CsTl₂NbBr₈ in P2/m by DFT-HSE06 → computed smallest direct band-gap energy Eg,dir 1.17 eV, computed band gap with SOC 1.15 eV, computed Eg^dir (with SOC) 1.16 eV
C30H30Er2N2O16 in P-1 by DFT-HSE06 (remark: 4f levels left out) → computed smallest direct band-gap energy Eg,dir 4.42 eV
PbCdCl₄ in C2/m by DFT-HSE06 → computed smallest direct band-gap energy Eg,dir 4.80 eV, computed band gap with SOC 4.03 eV, computed Eg^dir (with SOC) 4.36 eV
CaLaAsS in R3m by DFT-HSE06 → computed smallest direct band-gap energy Eg,dir 1.63 eV, computed band gap with SOC 1.10 eV
Mg₂BN₂Br in C2/c by DFT-HSE06 → computed smallest direct band-gap energy Eg,dir 5.09 eV, computed band gap with SOC 4.61 eV
Ca₂CdSb₂ in Pnma by DFT-HSE06 → computed smallest direct band-gap energy Eg,dir 0.78 eV, computed band gap with SOC 0.62 eV, computed Eg^dir (with SOC) 0.62 eV
BaY₂Se₄ in Pnma by DFT-HSE06 → computed smallest direct band-gap energy Eg,dir 2.16 eV, computed band gap with SOC 2.08 eV
HoIBr₂ in C2/m by DFT-HSE06 (remark: 4f levels left out) → computed smallest direct band-gap energy Eg,dir 4.45 eV, computed band gap with SOC 3.95 eV, computed Eg^dir (with SOC) 4.33 eV
Tl₂CuCdCl₆ in I4/m by DFT-HSE06 → computed smallest direct band-gap energy Eg,dir 2.21 eV, computed band gap with SOC 2.21 eV
C26H28N6 in P-1 by DFT-HSE06 → computed smallest direct band-gap energy Eg,dir 4.51 eV, computed band gap with SOC 4.49 eV
Cd3(SeO3)2(SeO4) in P21 by DFT-r2SCAN → computed smallest direct band-gap energy Eg,dir 3.93 eV; vs experimental value: band gap 4.39 eV (298 K, UV-vis diffuse reflectance)
NdFeO₃ perovskite by DFT-HSE06 (remark: 4f levels left out) → computed smallest direct band-gap energy Eg,dir 3.64 eV; vs experimental value: optical gap 2.06 eV (orthorhombic)
C₁₅H₁₆N₂S in P1̄ by DFT-HSE06 → computed smallest direct band-gap energy Eg,dir 4.20 eV, computed band gap with SOC 4.05 eV
Na₃PaO₄ in Cmmm by DFT-HSE06 → computed smallest direct band-gap energy Eg,dir 4.99 eV, computed band gap with SOC 4.87 eV, computed Eg^dir (with SOC) 4.87 eV
Sm₃CBr₅ in P1̄ by DFT-HSE06 (remark: 4f levels left out) → computed smallest direct band-gap energy Eg,dir 0.93 eV
Rb₂SrOs₂O₇ in I4/mmm by DFT-HSE06 → computed smallest direct band-gap energy Eg,dir 2.31 eV
C₂₆H₆F₁₀N₂ in P1̄ by r2SCAN+rVV10 → computed smallest direct band-gap energy Eg,dir 2.85 eV
C₁₀H₈N₂O₈Se₂V₂ in P1̄ by DFT-HSE06 → computed smallest direct band-gap energy Eg,dir 3.07 eV
KYMo₂O₈ in Pbcn by DFT-HSE06 → computed smallest direct band-gap energy Eg,dir 5.03 eV, computed band gap with SOC 5.03 eV
MnBrCl2 in C2/m by DFT-HSE06 → computed smallest direct band-gap energy Eg,dir 1.99 eV
NaPrP₂S₆ in P2₁/c by DFT-HSE06 (remark: 4f levels left out) → computed smallest direct band-gap energy Eg,dir 3.87 eV
C₁₀H₆CuN₄O₄ in P2₁/c by DFT-HSE06 → computed smallest direct band-gap energy Eg,dir 3.74 eV
C₈H₈N₄O₂S in Cc by DFT-HSE06 → computed smallest direct band-gap energy Eg,dir 4.80 eV, computed band gap with SOC 4.75 eV
Zn₂P₂O₇ in C2 by DFT-HSE06 → computed smallest direct band-gap energy Eg,dir 6.30 eV, computed band gap with SOC 5.96 eV